LiBi4Ta3O14 (C2/c): theory against experiment

Band gap. Calculations give 3.70 eV with DFT (r2SCAN), 3.17 eV with DFT (PBEsol), 3.24 eV with WC, 4.45 eV with hybrid DFT (HSE06), 3.30 eV with OFR2, 3.67 eV with r²SCAN+D3(BJ) and 7.33 eV with CAM-B3LYP. Measurements give 3.5 eV (optical gap).

Static dielectric constant. Calculations give 68.75 with DFT (r2SCAN), 72.9 with DFT (PBEsol) and 66.57 with r²SCAN+D3(BJ). In the lab it is 65.1 (polycrystal, 97.6% dense, microwave TE01δ dielectric resonator).